Calculated properties

Ca2AuPd [P4/mmm]; LDA; wavenumber of the lowest-lying optical phonon at the Brillouin zone centre (negative if imaginary) 31.96 1/cm
GaAlBSb3 [Cm]; PET-OMat-S (machine-learned potential); maximum zone-centre vibrational frequency of the computational cell 520.6 1/cm
Hg3SeTe2 [I-4m2]; r²SCAN; volume 33 Å³/atom
CaMgScAg3 [I4/mmm]; r2SCAN+D3(BJ)-ATM; density of states within about 0.4 eV of the Fermi energy 0.539 states/eV per atom; ΔH_mix relative to Ca2ScAg3 (P4/mmm) and Mg2ScAg3 (P4/mmm) 15.13 meV atom⁻¹
Ni4PdSc [F-43m]; GGA-PBEsol; density of states within about 0.4 eV of the Fermi energy 1.284 states/eV per atom
wolframite-type MoMgO4 [P2/c], at 6 GPa; GGA-PBEsol; volume 10 Å³/atom; vs lab value: MoMgO4 (C2/m) at ambient pressure: volume = 13.23 Å³/atom (293 K, diffraction)
CuCoWTi [Pmmm], -1% uniaxial strain along [001]; r²SCAN; volume 13 Å³/atom
Ga5P3Sb2 [R3m]; PBEsol0; volume 23 Å³/atom
Zn2MgBa [Amm2]; HSE; wavenumber of the lowest-lying optical phonon at the Brillouin zone centre (negative if imaginary) 60.60 1/cm
VS [P-6m2]; r²SCAN; C33 440.1 GPa; C44 133.0 GPa; maximum zone-centre vibrational frequency of the computational cell 408.8 1/cm; Poisson's ratio (Voigt–Reuss–Hill average) 0.207; aggregate compressional wave velocity VP 8.167 km s⁻¹; shear sound speed (polycrystalline) 4.964 km s⁻¹
Pb4Ir2Pt2C3N [Fmmm]; SG4; density of states within about 0.4 eV of the Fermi energy 0.388 states/eV per atom
Rh2LaP2 [I4/mmm]; GGA-PBEsol; bulk resistivity × MFP, basal plane 11.93 10⁻¹⁶ Ω m²; (ρλ)_c 10.29 10⁻¹⁶ Ω m²; Poisson's ratio (Voigt–Reuss–Hill average) 0.326; aggregate compressional wave velocity VP 4.488 km s⁻¹; shear sound speed (polycrystalline) 2.280 km s⁻¹; Debye temperature from elastic wave velocities 295.9 K